DFT results

| formula | symmetry | experiment | theory | result |
|---|---|---|---|---|
| tetragonal CaCo₄P₂ | P4₂/mnm | - | DFT-r2SCAN | largest sphere-integrated spin magnetic moment 1.22 Bohr magnetons; splitting between spin-up and spin-down bands averaged over the top 1 eV of filled states 0.017 eV; avg. spin splitting (CBM to CBM + 1 eV) 0.034 eV; maximum current spin polarization 0.0 %; energy difference E_non-AM − E_AM between the most stable non-altermagnetic and altermagnetic orders 0.3 meV per magnetic atom |
| Zr2Cr2Mn15 | Cm | - | DFT-r2SCAN | largest sphere-integrated spin magnetic moment 3.61 Bohr magnetons |
| Y2MgCoO6 | P21/c | - | r2SCAN+U | largest sphere-integrated spin magnetic moment 0.98 Bohr magnetons; energy difference E_non-AM − E_AM between the most stable non-altermagnetic and altermagnetic orders -0.7 meV per magnetic atom |
| cubic YCu₇O₁₂ | Im3̄ | - | DFT-r2SCAN | largest sphere-integrated spin magnetic moment 0.76 Bohr magnetons; energy difference E_non-AM − E_AM between the most stable non-altermagnetic and altermagnetic orders -67 meV per magnetic atom |
| orthorhombic Y₁₂Co₅Bi | Immm | - | DFT-r2SCAN | largest sphere-integrated spin magnetic moment 1.52 Bohr magnetons |
| KAg2FeV2O8 | P-3 | ordered moment = 3 μB (for Fe, 1.5 K, neutron powder diffraction) | r2SCAN+U | largest sphere-integrated spin magnetic moment 4.03 Bohr magnetons |
| orthorhombic V₁₂Al₃Sn | Pmmm | - | DFT-r2SCAN | largest sphere-integrated spin magnetic moment 1.09 Bohr magnetons; energy difference E_non-AM − E_AM between the most stable non-altermagnetic and altermagnetic orders -5.6 meV per magnetic atom |
| YCrSe3 | Pnma | - | DFT-r2SCAN | largest sphere-integrated spin magnetic moment 2.89 Bohr magnetons; splitting between spin-up and spin-down bands averaged over the top 1 eV of filled states 0.028 eV; avg. spin splitting (CBM to CBM + 1 eV) 0.017 eV; energy difference E_non-AM − E_AM between the most stable non-altermagnetic and altermagnetic orders 0.4 meV per magnetic atom |